DFT results

[r2SCAN+rVV10] perovskite SrHfO3 with 1 Ga for Hf and 1 F for O in 8 formula units, lowest arrangement found, stress-free, space group P1, pseudocubic axes a ≤ b ≤ c (remark: not checked against measurements): length of lattice vector a = 4.050 Å, unit cell parameter b = 4.051 Å, unit cell parameter c = 4.072 Å, cell volume divided by the number of formula units = 66.79 Å³, mean metal–anion–metal bridging angle between octahedra = 158.5 degrees, maximum deviation of the cell angles from 90° = 0.1 degrees
[r2SCAN] calcium- and zirconium-codoped wurtzite GaN, with 16.7% and 16.7% of cation sites occupied, respectively, no applied stress, one SQS realization with cell contents Ga32Ca8Zr8N48 (remark: not checked against measurements): unit-cell dimension a = 3.363 Å, c lattice parameter = 5.307 Å
[r2SCAN+rVV10] scandium-doped wurtzite GaN, 33.3% of cation sites, column-ordered along the c direction, unstrained Ga32Sc16N48 supercell: unit-cell dimension a = 3.299 Å, c lattice parameter = 5.192 Å
[r2SCAN] hexagonal ZrCuGa (space group P6_3/mmc, hexagonal) (remark: the lattice has imaginary phonons at 295 K in one or more functionals): length of lattice vector a = 4.2015 Å, unit-cell parameter c = 6.4605 Å
[r2SCAN] zinc blende Al0.75Sc0.25N with Hf on 6.25% of the cation sites and compensating vacancies on 2.08% of the cation sites, stress-free, one quasi-random Al32Sc12Hf3N48 cell (remark: not checked against measurements): unit-cell dimension a = 4.540 Å
[LDA] calcium and germanium co-doped GaN, rocksalt phase, at 8.33% and 8.33% of the cation sites, respectively, no applied stress, one SQS realization with cell contents Ga40Ca4Ge4N48 (remark: not checked against measurements): unit-cell dimension a = 4.238 Å
[r2SCAN] tetragonal Ca5Au3 (space group I4/mcm, tetragonal): length of lattice vector a = 7.806 Å, unit-cell parameter c = 14.567 Å [measured: a = 7.867, c = 14.39 Å (diffraction)]
[PBEsol] perovskite SrTiO3:Y,Al (6 Y_Sr + 6 Al_Ti per 8 f.u.), one stress-free SQS supercell, Pm symmetry, apc ≤ bpc ≤ cpc (remark: not checked against measurements): length of lattice vector a = 3.728 Å, unit cell parameter b = 3.746 Å, unit cell parameter c = 3.767 Å, cell volume divided by the number of formula units = 52.60 Å³, mean metal–anion–metal bridging angle between octahedra = 154.4 degrees, maximum deviation of the cell angles from 90° = 1.1 degrees
[PBEsol] scandium-doped wurtzite AlN, 41.7% of cation sites, column-ordered along the c direction, unstrained Al28Sc20N48 supercell: unit-cell dimension a = 3.317 Å, c lattice parameter = 4.924 Å
[r2SCAN] hexagonal Zr5CdPb3 (space group P6_3/mcm, hexagonal): length of lattice vector a = 8.874 Å, unit-cell parameter c = 6.002 Å
[r2SCAN+rVV10] w-GaN:La with La at 16.7% of cation sites, (0001) film, +1% epitaxial strain, one Ga40La8N48 SQS supercell (remark: not checked against measurements): unit-cell dimension a = 3.346 Å, c lattice parameter = 5.293 Å
[r2SCAN] zinc blende GaN with Mg on 16.7% of the cation sites and Si on 16.7% of the cation sites, stress-free, one quasi-random Ga32Mg8Si8N48 cell (remark: not checked against measurements): unit-cell dimension a = 4.470 Å
[LDA] magnesium- and titanium-codoped wurtzite Al0.67Sc0.33N, with 4.17% and 4.17% of cation sites occupied, respectively, no applied stress, one SQS realization with cell contents Al28Sc16Ti2Mg2N48 (remark: not checked against measurements): unit-cell dimension a = 3.273 Å, c lattice parameter = 4.889 Å
[PBEsol] B2 RhBe: length of lattice vector a = 2.7529 Å [measured: a = 2.739 Å (CsCl type, X-ray diffraction)]
[r2SCAN] polar o-HfO2 with 12.5% of the cations replaced by Tm and 3.12% of the O sites left vacant as compensation, no applied stress, one SQS realization with cell contents Hf28Tm4O62 (remark: not checked against measurements): unit-cell dimension a = 5.254 Å, b-axis lattice parameter = 5.063 Å, c lattice parameter = 5.115 Å
[r2SCAN] polar o-ZrO2 with 3.12% of the cations replaced by Zn and 1.56% of the O sites left vacant as compensation, no applied stress, one SQS realization with cell contents Zr31ZnO63 (remark: not checked against measurements): unit-cell dimension a = 5.280 Å, b-axis lattice parameter = 5.070 Å, c lattice parameter = 5.109 Å